DFT results

Crystal, Space group, Case, experimental value, Theory, Remark, Result
Cs2TaNbO6, Pmm2, -, -, r²SCAN, -, lattice parameter a 3.832 angstrom; unit cell dimension b 7.667 angstrom; cell parameter along the c axis 6.164 angstrom; crystal density 5.829 g/cm³; average nearest-neighbor distance 2.114 angstrom; minimum distance from Nb to its nearest neighbors 1.778 angstrom
Ba2ZrSnO6, P4/mmm, -, -, PBEsol, -, lattice parameter a 4.175 angstrom; cell parameter along the c axis 8.278 angstrom; crystal density 6.683 g/cm³; average nearest-neighbor distance 2.243 angstrom; minimum distance from O to its nearest neighbors 2.051 angstrom; longest O bond length in the first coordination shell 2.088 angstrom
LaBiAl2O6, R32, ε_biax = -0.75% in the (0001) plane, -, PBE, -, lattice parameter a 5.372 angstrom; cell parameter along the c axis 13.19 angstrom; crystal density 7.523 g/cm³; average nearest-neighbor distance 2.019 angstrom; minimum distance from Al to its nearest neighbors 1.913 angstrom; longest Al bond length in the first coordination shell 1.924 angstrom
In2GaAlSb4, Pmm2, [010] axis strained uniaxially by +2%, -, LDA, -, lattice parameter a 4.437 angstrom; unit cell dimension b 9.058 angstrom; cell parameter along the c axis 6.200 angstrom; crystal density 5.420 g/cm³; average nearest-neighbor distance 2.691 angstrom; minimum distance from Sb to its nearest neighbors 2.654 angstrom
MnCoPdNi, Pmm2, -3% biaxial strain in the (001) plane, -, PBE, -, lattice parameter a 2.601 angstrom; unit cell dimension b 3.498 angstrom; cell parameter along the c axis 5.456 angstrom; crystal density 9.332 g/cm³; average nearest-neighbor distance 2.501 angstrom; minimum distance from Pd to its nearest neighbors 2.601 angstrom
Sn2Ge3SiN8, Pm, ε_biax = +1% in the (001) plane, -, PBE, -, lattice parameter a 8.296 angstrom; unit cell dimension b 3.221 angstrom; cell parameter along the c axis 8.255 angstrom; crystal density 5.121 g/cm³; average nearest-neighbor distance 1.855 angstrom; minimum distance from Sn to its nearest neighbors 1.996 angstrom
Mg2AgCd, Fm-3m, [111] axis strained uniaxially by +2%, -, PBEsol, -, lattice parameter a 6.735 angstrom; crystal density 5.849 g/cm³; average nearest-neighbor distance 2.900 angstrom; minimum distance from Cd to its nearest neighbors 2.903 angstrom; longest Cd bond length in the first coordination shell 2.954 angstrom; strain averaged over the two transverse directions -0.342 %
Cr3P, I-4, ε_biax = +1.5% in the (001) plane, "unstrained Cr3P (I-4): density = 6.51 g/cm³ (X-ray); unstrained Cr3P (Ni3P type, I-4): a = 9.144, c = 4.569 Å", PBE, doubtful, lattice parameter a 9.225 angstrom; cell parameter along the c axis 4.435 angstrom; crystal density 6.580 g/cm³; average nearest-neighbor distance 2.316 angstrom; minimum distance from Cr to its nearest neighbors 2.299 angstrom; longest Cr bond length in the first coordination shell 2.904 angstrom
ordered Ta0.25Nb0.75O2, Cmmm, ε_biax = +2% in the (001) plane, -, PBEsol, -, lattice parameter a 7.090 angstrom; unit cell dimension b 7.101 angstrom; cell parameter along the c axis 5.681 angstrom; crystal density 6.824 g/cm³; average nearest-neighbor distance 2.040 angstrom; minimum distance from O to its nearest neighbors 2.032 angstrom
ordered Ga0.25Al0.75N, Pmc2_1, "ordered, space group Pmc21, 42% unlike pairs", -, PBE, -, lattice parameter a 3.150 angstrom; unit cell dimension b 10.91 angstrom; cell parameter along the c axis 5.082 angstrom; crystal density 3.932 g/cm³; average nearest-neighbor distance 1.908 angstrom
BaTiO3, Amm2, ε_biax = +2.4% in the (001) plane, "BaTiO3 (Amm2): a = 3.99, b = 5.669, c = 5.682 Å (diffraction, on the paper's own axes); unstrained BaTiO3 (tetragonal, P4mm): density = 6.016 g/cm³ (powder, X-ray density, XRD Rietveld)", PBEsol, -, lattice parameter a 4.056 angstrom; unit cell dimension b 5.820 angstrom; cell parameter along the c axis 5.647 angstrom; crystal density 5.810 g/cm³; average nearest-neighbor distance 2.070 angstrom; minimum distance from O to its nearest neighbors 1.859 angstrom
Zr3O, P6322, -, "Zr3O (P6322): a = 5.617, c = 5.185 Å (powder, doped, neutron diffraction)", PBEsol, -, lattice parameter a 5.587 angstrom; cell parameter along the c axis 5.158 angstrom; crystal density 6.899 g/cm³; average nearest-neighbor distance 2.251 angstrom; minimum distance from Zr to its nearest neighbors 2.251 angstrom; longest Zr bond length in the first coordination shell 2.251 angstrom
AlN, F-43m, [111] axis strained uniaxially by +2.4%, "unstrained AlN (point group 6mm, P63mc): density = 3.26 g/cm³; unstrained AlN (zincblende, F-43m): a = 4.38 Å", PBEsol, -, lattice parameter a 4.403 angstrom; crystal density 3.191 g/cm³; average nearest-neighbor distance 1.901 angstrom; minimum distance from N to its nearest neighbors 1.901 angstrom; longest N bond length in the first coordination shell 1.923 angstrom; strain averaged over the two transverse directions -0.339 %
InPO4, Pnma, -, "InPO4 (orthorhombic, Cmcm): density = 4.9 g/cm³ (298 K)", r²SCAN, -, lattice parameter a 8.926 angstrom; unit cell dimension b 6.927 angstrom; cell parameter along the c axis 4.827 angstrom; crystal density 4.669 g/cm³; average nearest-neighbor distance 1.621 angstrom
Si3Ge2Sn, Imm2, [100] axis strained uniaxially by -0.8%, -, PBEsol, -, lattice parameter a 4.031 angstrom; unit cell dimension b 3.998 angstrom; cell parameter along the c axis 17.16 angstrom; crystal density 4.181 g/cm³; average nearest-neighbor distance 2.431 angstrom; minimum distance from Si to its nearest neighbors 2.389 angstrom
Ga3SbS4, I4/mmm, ε_biax = -3% in the (001) plane, -, r²SCAN, -, lattice parameter a 5.267 angstrom; cell parameter along the c axis 10.95 angstrom; crystal density 5.019 g/cm³; average nearest-neighbor distance 2.634 angstrom; minimum distance from S to its nearest neighbors 2.633 angstrom; longest S bond length in the first coordination shell 2.786 angstrom